First-principles data

Q: What does DFT-PBEsol give for MgZnO2 (Cm, monoclinic) (-0.5% equibiaxial strain in (010))?
A: The E(ε) − E(0) is 0.343 meV atom⁻¹ and the avg. in-plane stress (+ = tension) is -0.831 GPa.

In experiments on unstrained ZnO (P63mc), the band gap is 3.2 eV (300 K).
Task: estimate the PW91 result for rock-salt zinc oxide (+1% equibiaxial strain in (111)).
Answer: theoretical smallest direct gap 1.773 eV

Q: What does DFT-PBEsol give for GaAlSe3 (Cm, monoclinic)?
A: The theoretical energy gap is 0.70 eV.

Task: estimate the DFT-PBEsol result for ZrSiS4 (R-3m, rhombohedral).
Answer: heat of formation -0.64 eV/atom

Task: estimate the DFT-PBEsol result for BaYAs (I4/mmm, tetragonal) (-1% equibiaxial strain in (110)).
Answer: DOS within ~0.2 eV of E_F 1.027 states/eV per atom

Task: estimate the DFT-PBE result for GeSc2Se2Te2 (Imm2, orthorhombic).
Answer: theoretical energy gap 0.25 eV

Task: estimate the PET-OMat-S (machine-learned potential) result for CoNi3 (P4/mmm).
Answer: heat of formation 0.10 eV/atom

Q: What does SevenNet-l3i5 (machine-learned potential) give for Ga3AlP2As2 (P-4m2, tetragonal)?
A: The bulk modulus B_0 is 68 GPa.

Experiment gives HfGa (Pbcm) a volume of 18.35 Å³/atom (diffraction).
Q: What does MACE-MPA-0 (machine-learned potential) give for HfGa (P-6m2, hexagonal)?
A: The V/N is 19.6 A^3/atom.

Q: What does PET-MAD-S 1.6+D3(BJ) (machine-learned potential) give for MgGaAlSe4 (I-4, tetragonal) (under an applied pressure of 1 GPa)?
A: The V/N is 24.4 A^3/atom.

Q: What does PW91 give for CuPdNiIn (F-43m, cubic)?
A: The V/N is 14.8 A^3/atom.

Q: What does MACE-MPA-0 (machine-learned potential) give for ZrNb5C6 (C2/m, monoclinic)?
A: The V/N is 11.7 A^3/atom.

Q: What does SevenNet-0+D3(BJ) (machine-learned potential) give for In5Ga3Se5S3 (Pm, monoclinic) (+1% equibiaxial strain in (001))?
A: The E(ε) − E(0) is 1.584 meV atom⁻¹ and the avg. in-plane stress (+ = tension) is 0.925 GPa.

Q: What does RPBE give for Mn6PtNiN2 (P4/mmm, tetragonal) (+2.4% equibiaxial strain in (001))?
A: The DOS within ~0.2 eV of E_F is 1.260 states/eV per atom.

In the lab, SnSe2 (phase not stated) shows a smallest direct gap of 1.97 eV (single crystal, 77 K, allowed direct transitions, n-type, optical absorption).
Task: estimate the GW (G0W0 from LDA) result for 4H-tin diselenide.
Answer: theoretical smallest direct gap 0.842 eV

In the lab, MgO (Fm-3m) shows a volume of 9.33 Å³/atom (298 K, diffraction).
Q: What does PBE+D4 give for MgO (P42/mnm)?
A: The V/N is 12.8 A^3/atom.